compound; space group; system; method; remark; calculated bandgap energy [eV]; experimental value
epsilon-Cu3Sn; Pmmn; -; PBE+rVV10L; -; 0.0; Cu3Sn (phase not stated): band gap = 0 eV (a metal, no gap)
CdCoO2; R3m; -; r2SCAN meta-GGA; not the ground state; 0.0; -
PtPdGe2; P2_1/m; -; DFT (PBEsol); -; 0.0; -
lanthanum yttriate; P3m1; -; B3LYP; -; 5.9; -
YAgZnP2; P3m1; in the LaAgZnP2 lattice; DFT-LDA; -; 0.4; -
In2PBr; P-6m2; -; rev-vdW-DF2; -; 0.6; -
Zn6SeTe5; Cm; -; PBE+D3; -; 1.2; -
lead(II) selenide; Fm-3m; in the PbS lattice; DFT (PBE); -; 0.0; unstrained PbSe (rocksalt, Fm-3m): band gap = 0.26 eV (direct)
stannous oxide; -; 2D form; DFT (PBE); -; 3.0; -
cubic lanthanum orthoferrite; Pm-3m; 5 GPa; DFT (PBE); -; 0.0; -
nickel dibromide; R-3m; (0001) plane strained biaxially by +0.8%; DFT-LDA; -; 0.2; unstrained NiBr2 (R-3m): band gap = 3.5 eV (single crystal, 100 K, photoconductivity)
AgCuSn; I4/mmm; uniaxially strained by -2.4% along [110]; DFT (PBE); -; 0.0; -
GaIn2; P-3m1; -; DFT (PBEsol); -; 0.0; -
ordered Zr1.5Ti1.5C2; P3m1; -; optB88-vdW; -; 0.0; -
MgSO4; Cmcm; -; HSE06@PBE; -; 7.5; -
GaAlSb2; P3m1; -1.5% biaxial strain in the (10-10) plane, other dimensions held; DFT-LDA; -; 0.4; -
ordered Zr0.25Hf0.75O2; P2/m; in the ZrTi3O8 lattice; DFT (PBE); -; 4.1; -
W2MoS3Se3; -; 2D form, uniaxially strained in-plane by +1.2%, normal to a shortest lattice vector; GFN1-xTB (tight binding); -; 1.8; -
Y2ScAsN4; Pmm2; -; WC; -; 0.2; -
GaSBr; -; 2D form, strained +1% along both in-plane axes; PBE0@PBE; -; 3.2; -
CdSiMoO6; P312; -; PBE0@PBE; -; 4.3; -
Au2P3; C2/m; uniaxially strained by +4.5% along [001]; HSE06 hybrid DFT; doubtful: so small a gap may close between the k-points; 0.1; -
Au3Ge; Fm-3m; at 15 GPa; WC; -; 0.0; -
Fe2H3P3O9; P6_3/m; -; DFT (PBE); not the ground state; 0.9; -
low cristobalite (silicon dioxide); -; uniaxially strained by -2% along [110]; HSE06@PBE; -; 7.4; unstrained SiO2 (phase not stated): band gap = 9.0 eV (300 K)
alpha-gallium orthophosphate; -; (0001) plane strained biaxially by +3.6%; HSE06@PBE; -; 6.7; unstrained GaPO4 (P3121): band gap = 7.1 eV
ordered Ga0.75Al0.25N; P-43m; (001) plane strained biaxially by -0.8%; GLLB-SC; -; 3.9; Ga0.75Al0.25N (alloy, amorphous): optical gap = 4.1 eV (film, from transmission cutoff near 300 nm, UV-visible transmission)
KHAs2O6; P2_1/c; +3.6% biaxial strain in (100), no Poisson relaxation; DFT (PBE); -; 2.5; -
MgCdSe2; R3m; -; HSE06@PBE; -; 2.2; -
TiSnNbTe6; Cm; -; PBE+D3(BJ); -; 0.0; -
TiMoN; I41md; +1.6% biaxial strain in the (001) plane; DFT (PBEsol); -; 0.0; -
SnPtS2Se2; -; 2D form; HSE03; -; 1.9; -